Crystal; Symmetry; Case; Method; Remark; Work function [eV]; expt.
Ba2IrPdIn4; Amm2; (010) surface, 4.5 Å film; HSE06 hybrid DFT; -; 2.7; -
ScHf2Zn9; C2/m; (100) surface, 12.5 Å film; DFT-LDA; -; 3.8; -
YRuSb2; P4/nmm; (100) surface, 13.0 Å film; SOGGA; -; 4.0; -
Pt3Mn2Ti(010) surface; Cmmm; 17.7 Å film; DFT-LDA; not the ground state; 4.5; -
In3Ag2(100) surface; P4/mbm; 7.5 Å film; vdW-DF-cx; -; 4.1; -
LiTl; Pm-3m; (110) surface, 7.2 Å film; r2SCAN+SOC; doubtful; 3.8; -
ZnRu4V3(11-20) surface; R-3m; 10.5 Å film; r2SCAN meta-GGA; -; 4.9; -
NiPd6Co2(100) surface; Fmmm; 7.6 Å film; r2SCAN meta-GGA; -; 4.8; -
VZr2Se6; -; Br-on-Se substitution in a sheet, 1 in 24; HSE06 hybrid DFT; doubtful: the run may have ended in a false, metastable or unconverged electronic or spin state; 6.1; -
PtSrSb(11-20) surface; P-6m2; 6.8 Å film; HSE06 hybrid DFT; -; 3.9; -
Ag3Ca3AsSb2(10-10) surface; P-62m; 19.0 Å film; SCAN+rVV10; -; 3.1; -
V2Pd3; Cmcm; (100) surface, 13.5 Å film; MS-B86bl; -; 4.4; -
Ga3NiRh2(110) surface; P4/mmm; 8.5 Å film; SG4; -; 4.7; -
bcc Fe(110) surface; -; 5.9 Å film; DFT (PBEsol); -; 5.0; work function = 5.12 eV ((110) face)
AgAu3(0001) surface; P63/mmc; 7.2 Å film; r2SCAN+rVV10; -; 5.3; -
NbTi(101) surface; P4/nmm; 11.6 Å film; DFT (PBEsol); -; 3.9; -
ZnHf2(100) surface; I4/mmm; 11.2 Å film; OFR2; -; 3.6; -
NiMnGe(001) surface; Pnma; 10.5 Å film; HSE06 hybrid DFT; -; 4.4; -
Ta8Mo; I4/mmm; (110) surface, 13.9 Å film; r2SCAN+rVV10+SOC; -; 4.9; -
Y2Pd2In; P4/mbm; (100) surface, 11.5 Å film; HSE06 hybrid DFT; -; 3.2; -
CuY2Ca(110) surface; P4/mmm; 12.4 Å film; DFT (PBEsol); -; 3.0; -
Nb2ZrC2(100) surface; Immm; 8.1 Å film; HSE06 hybrid DFT; -; 3.3; -
Cu4Ti3Si2(10-10) surface; P-62m; 10.5 Å film; r2SCAN meta-GGA; -; 3.6; -
RhFe5; -; thin (100)-oriented layer, about 13 Å thick, with Os for the outermost Fe; r2SCAN meta-GGA; -; 5.2; -